DFT results

DFT (PBE) predicts that MgMn4O8 (R-3m) (spins ferromagnetic) has a magnetization M of 0.8 μ_B/atom.
r2SCAN meta-GGA gives Nb2LaKO6 (P4/mmm) (+1.8% [001]/[100] shear strain) a calculated band gap of 0.0 eV.
DFT (PBE) predicts that L12-ordered NiPt3 (remark: doubtful) has a magnetization M of 0.2 μ_B/atom.
DFT (PBE) gives SiO2 (Pna21) (-3% (001) biaxial strain) an a-axis length of 4.979 Å, a b-axis lattice constant of 6.897 Å, a c of 5.101 Å, a density of 2.278 g/cc, an avg. NN distance rNN of 1.624 Å and a minimum distance from Si to its nearest neighbors of 1.623 Å. When unstrained SiO2 (amorphous, fused quartz) is measured, the density is 2200 kg/m³ (298 K).
MACE-MPA-0 (machine-learned potential) gives GaInSc2O6 (R3) (+1.5% (0001) biaxial strain) a volume per atom of 12 Å³ per atom.
DFT (PBEsol) predicts that MgZn2O3 (P3m1) (P3m1 order with 33% unlike pairs) has a calculated direct gap Eg,dir of 1.153 eV. Measurements on MgZn2O3 (alloy, P63mc) find a band gap of 3.99 eV (film, optical transmission).
r2SCAN meta-GGA gives NbTaAs2O10 (Pm) (constrained to the TaNbV2O10 lattice) an avg. NN distance rNN of 1.853 Å.
MACE-MPA-0 (machine-learned potential) gives TiMgSe3 (Cm) a compression modulus of 30 GPa.
EAM (force field) gives Al3CuAg (Cm) (uniaxial strain ε = +0.8% along [100]) (remark: doubtful: it relaxed to a cell whose proportions differ from the given one's by over 8%) a volume per atom of 16 Å³ per atom.
DFT (PBE) gives Sn2Fe5MnGe2 (Cm) (uniaxial strain ε = +1% along [100]) a magnetization M of 1.1 μ_B/atom.
MACE-MPA-0 (machine-learned potential) predicts that CrScH2 (Pmmm) (uniaxial [001] strain of +2%, laterally clamped) has a strain energy per atom of 1.808 meV/atom and a uniaxial stress (tension positive) of 2.699 GPa.
SevenNet-0 (machine-learned potential) gives ZnNaF3 (Pnma) a volume per atom of 12 Å³ per atom. Experiment gives it a volume of 11.72 Å³/atom (293 K, diffraction).
DFT (PBE) predicts that Zn2CdS3 (R3) has an a-axis length of 6.857 Å, a c of 19.50 Å, a density of 4.258 g/cc, an avg. NN distance rNN of 2.390 Å, a minimum distance from Zn to its nearest neighbors of 2.338 Å and a maximum distance from Zn to its first-shell neighbors of 2.415 Å.
SevenNet-l3i5 (machine-learned potential) predicts that NiCo2Cu (I4/mmm) has a volume per atom of 11 Å³ per atom.
DFT (PBE) gives L12 GaPt3 a formation energy from the elements of -0.4 eV atom⁻¹. In experiments on it, the formation enthalpy is -165 kJ/mol (powder, direct synthesis calorimetry at 1373 K).
DFT (PBEsol) gives Sc4AlN5 (R-3m) (+1.2% biaxial strain in the (0001) plane) (remark: doubtful: the gap is so narrow that the bands may be crossed or inverted) a calculated direct gap Eg,dir of 1.280 eV.
MACE-MPA-0 (machine-learned potential) gives Ga5InN4As2 (Cm) a polycrystalline shear modulus in the Voigt-Reuss-Hill approximation of 33.70 GPa and an E_Hill of 88.31 GPa.
MS2 gives BaPbZr2O6 (Pmm2) (remark: doubtful) a me* of 0.83 m0.
SevenNet-0 (machine-learned potential) gives NaBO2 (P21/c) a volume per atom of 14 Å³ per atom. When NaBO2 (R-3c) is measured, the volume is 11.08 Å³/atom (diffraction).
DFT (PBE) gives AgBiO2 (Pmc21) (+2% biaxial strain in the (001) plane, other dimensions held) an avg. NN distance rNN of 2.286 Å, a minimum distance from Ag to its nearest neighbors of 2.432 Å and a maximum distance from Ag to its first-shell neighbors of 2.639 Å.
optB88-vdW predicts that Heusler InNi2Mg (Fm-3m) ((001) in-plane biaxial strain of +1.5%, no out-of-plane cell relaxation) has a total DOS at the Fermi energy of 0.606 states/eV per atom, a mean carrier speed at the Fermi energy of 5.859 10⁵ m/s, a strain energy per atom of 5.594 meV/atom and an average in-plane stress (σxx + σyy)/2 (tensile > 0) of 3.798 GPa.
MACE-MPA-0+D3(BJ) (machine-learned potential) gives Zn2Mg5O7 (C2/m) (-1.5% (100) biaxial strain) a volume per atom of 9 Å³ per atom.
DFT (PBEsol) gives Ca8Sb4OH2 (I4/mmm) a formation energy from the elements of -1.3 eV atom⁻¹.
DFT (PBEsol) predicts that Co2NiSi6 (P-3m1) (-0.5% biaxial strain in the (0001) plane) has a relative change in the (0001) interplanar spacing of 0.344 %.
PBE+D3 gives LiGeSi (R3m) a formation energy from the elements of -0.1 eV atom⁻¹.
DFT (PBE) gives NaNO3 (R32) (+2.25% shear strain between [1-100] and [0001]) an avg. NN distance rNN of 1.503 Å, a minimum distance from O to its nearest neighbors of 1.268 Å and a maximum distance from O to its first-shell neighbors of 1.268 Å.
DFT (PBE) predicts that TiOHCl (Pmm2) has a magnetization M of 0.3 μ_B/atom.
DFT (PBEsol) predicts that PtGeSb2TeSe4 (Cm) has a D(E) averaged from about 0.2 eV below to about 0.2 eV above EF of 0.452 states/eV per atom.
HSE06@PBE predicts that CdHgZn2S4 (P3m1) (+3% biaxial strain in the (0001) plane, other dimensions held) has a calculated direct gap Eg,dir of 1.568 eV.
DFT (PBE) gives AlIn4N3As2 (R3m) a density of 5.777 g/cc, an avg. NN distance rNN of 2.241 Å, an a-axis length of 3.739 Å, a c of 48.29 Å and a ⟨d⟩ from the As site to its 4 NNs of 2.586 Å.
PET-OMat-S+D3(BJ) (machine-learned potential) predicts that MoWS4 (P-6m2) (+1.5% (0001) biaxial strain) (remark: without LO-TO splitting) has a highest-frequency Γ mode without LO–TO splitting of 456 cm⁻¹.
r2SCAN meta-GGA gives H2NbBiO6 (R-3) (remark: doubtful: it includes the strain energy of another functional's geometry) a formation energy from the elements of -1.3 eV atom⁻¹.